{"formula": "monoclinic BaC2O5 (barium pyrocarbonate)", "sg": "C2/c, No. 15", "xc": "HSE06, of the electrons alone, at long wavelengths", "Δn": 0.173, "RI": 1.461}
{"formula": "hexagonal gallium telluride", "xc": "HSE06+D3", "average volume per atom [Å3/atom]": 29, "expt.": "GaTe (C2/m): volume = 29.94 Å³/atom (diffraction)"}
{"formula": "orthorhombic LuHO (lutetium oxyhydride)", "sg": "Pnma, No. 62", "xc": "DFT (r2SCAN)", "elastic shear modulus [GPa]": 74, "elastic modulus [GPa]": 188}
{"formula": "tetragonal Cu3InTe2I2", "sg": "P-4m2, No. 115", "xc": "DFT (r2SCAN)", "formation enthalpy [eV per atom]": -0.3}